Simulation summary

1. Mn6O9Y2 (P-31m, trigonal): r2SCAN+U magnetization M 0.00 μ_B/atom
2. AlO8RbSe2 (C2/m, monoclinic): hybrid DFT (HSE06) calculated min. direct gap 5.99 eV
3. Na2BeSi5 (I-42d): DFT (PBE) mean atomic volume 18.1 Å³/atom
4. Cl3Cr (R-3c, rhombohedral): hybrid DFT (HSE06) calculated energy band gap 2.51 eV; vs expt.: Cl3Cr (monoclinic layered, C2/m): optical gap = 3.1 eV (optical transmission)
5. marcasite FeS2 (Pnnm, orthorhombic): DFT (r2SCAN) magnetization M 0.00 μ_B/atom
6. Bi2Br9Cs3 perovskite: DFT (r2SCAN) ρ 4.58 g cm⁻³, cohesive energy 2.76 eV atom⁻¹; vs expt.: density = 4.65 g/cm³
7. I3Cl (P-1): r2SCAN+D4 E_f -0.11 eV atom⁻¹
8. CoAlSb2Se6 (Pmn21): hybrid DFT (HSE06) calculated min. direct gap 1.63 eV
9. zircon-type LuVO4 (I41/amd): DFT (PBE) E_f -2.98 eV atom⁻¹
10. BrClZr (P6_3mc, hexagonal): r2SCAN+rVV10 E_f -1.77 eV atom⁻¹
11. Be4KN4Y (I4/mcm, tetragonal): r2SCAN+rVV10 ρ 3.14 g cm⁻³, energy relative to the most stable decomposition products 8 meV per atom, cohesive energy 5.25 eV atom⁻¹
12. Pt2C2O2Cl3 (P-1): r2SCAN+D4 E_f -0.68 eV atom⁻¹